Crystal  Space group  Case  Method  Remark  Result  lab value
La3AgAl3Ge2  P-62m, hexagonal  -  r2SCAN meta-GGA  -  volume 23.4 Å³ per atom  -
In2PdClBr3  Amm2, orthorhombic  -  r2SCAN meta-GGA  -  formation energy -0.75 eV per atom  -
MgCd2Se3  Cmc21, orthorhombic  -  HSE06 hybrid DFT  -  lowest optical phonon at the zone centre (negative if imaginary) 40.59 cm⁻¹  -
YSc2GaN4  Cmmm, orthorhombic  ε_biax = -0.8% in the (001) plane  r2SCANh  -  calculated smallest direct gap 1.482 eV  -
Ba2LaNbO6  C2/m, monoclinic  ε_[010] = +1%, uniaxial  DFT (PBEsol)  without LO-TO splitting  highest zone-center phonon frequency 749 cm⁻¹  -
1T-ZrTe2  P-3m1  +3% uniaxial strain along [11-20], other dimensions held  HSE06+D3(BJ)  -  density of states within about 0.2 eV of the Fermi level 0.186 states/eV per atom; mean Fermi velocity 4.751 10⁵ m/s; energy relative to the unstrained cell 6.458 meV/atom; uniaxial stress, positive in tension 2.452 GPa  -
NaAg3ZrSe4  P-43m  -  optB88-vdW  doubtful: it includes the strain energy of another functional's geometry  formation energy -0.69 eV per atom  -
Y3CuSnS7  P63  -  DFT (PBEsol)  -  lowest optical phonon at the zone centre (negative if imaginary) 54.04 cm⁻¹; mean electronic relative permittivity 8.475; long-wavelength refractive index (mean over directions) 2.911  -
In4AsSb3  P3m1  -  DFT-LDA  -  formation energy -0.11 eV per atom  -
cubic antiperovskite Na3SeH  -  -  DFT-LDA  -  calculated smallest direct gap 3.056 eV  -
Be2CdZnTe4  I-4, tetragonal  -  DFT (PBEsol)  doubtful  mean electron effective mass 0.34 electron masses  -
LiNbO3-type magnesium metatitanate  R3c, rhombohedral  -  SevenNet-l3i5 (machine-learned potential)  -  volume 10.5 Å³ per atom  MgTiO3 (R-3): volume 10.25 Å³/atom (diffraction)
Fr2KBr3  P-3m1, trigonal  -  r2SCAN meta-GGA  -  volume 46.2 Å³ per atom  -
Zr4TiIn  P4/mmm, tetragonal  -  DFT (PBEsol)  -  elastic constant C33 134.9 GPa; elastic constant C44 45.72 GPa; Poisson's ratio (Hill average) 0.342; longitudinal speed of sound in a polycrystal 4.631 km/s; transverse speed of sound in a polycrystal 2.267 km/s; elastic Debye temperature 274.3 K  -
Mg2In3GaO8  R-3m, rhombohedral  ε_biax = -1.2% in the (11-20) plane  r2SCAN meta-GGA  -  volume 12.0 Å³ per atom  -
Cd2NH  R-3m, rhombohedral  -  DFT-LDA  without LO-TO splitting  highest zone-center phonon frequency 567 cm⁻¹  -